Formula  Symmetry  System  Method  Average volume per atom [A^3/atom]  experiment
TaV2Mo3  Cmmm  -  r2SCAN  15.1  -
ordered Sn0.75Ge0.25O2  Immm  -  optB88-vdW  11.8  -
Y2SSe2  Immm  +1.5% (100) biaxial strain  r2SCAN  28.6  -
Cu2ZrSe3  C2/m  -  PBEsol  20.3  -
K2NaBi  P6_3/mmc  -2% (0001) biaxial strain  HSE06  38.7  -
Nb2V3Al  R-3m  -  HSE06  15.0  -
YTl2InCl6  R3  -  PET-OMat-S (machine-learned potential)  35.3  -
white P  P-1  at 0.5 GPa  HSE06+D3(BJ)  22.4  P (P-1) at ambient pressure: volume = 26.47 Å³/atom (158 K, diffraction)
Hg4SSeTe2  Amm2  -  PET-OMAD-S (machine-learned potential)  30.7  -
TiTa3  Cmcm  -  PBEsol  17.3  -
Ti2ZnGe  P4/mmm  -  PBEsol  14.8  -
Ga7P2As3Sb2  R3m  -  PET-MAD-S 1.6 (machine-learned potential)  23.7  -
Pd2AgZn  Fm-3m  at 4 GPa  HISS  14.8  -
TiRhCuGa  F-43m  -1.2% (111) biaxial strain  r2SCAN  13.6  -
KTlGeCl6  F-43m  -  PBEsol  25.0  -
AsOF  P2_1  -  HSE06+D3(BJ)  17.0  -
ordered Ta0.5Nb0.5As0.5P0.5  Pmm2  -3% (001) biaxial strain  HSE12s  15.9  -
Cs2RbInF4  P2/m  -  r2SCAN  24.3  -
K6OTe2  Fm-3m  -  r2SCAN+D3(BJ)-ATM  32.7  -
Ag2ZnGeS4  I-42m  -  PET-OMat-S (machine-learned potential)  22.0  -
ordered NbOI0.5Br1.5  P1  -  rVV10  24.3  -
Nb2W5  R-3m  -  HSE06  16.3  -
MnPb  P2_13  -  PBEsol  19.4  -
SrTaF7  P2_1/m  -  r2SCAN  13.1  -